First-principles data

[r2SCAN+D3(BJ)] indium monoselenide [R3m, no. 160]: formation energy = -0.66 eV/atom; vs observed: formation enthalpy -118 kJ/mol (at 298 K)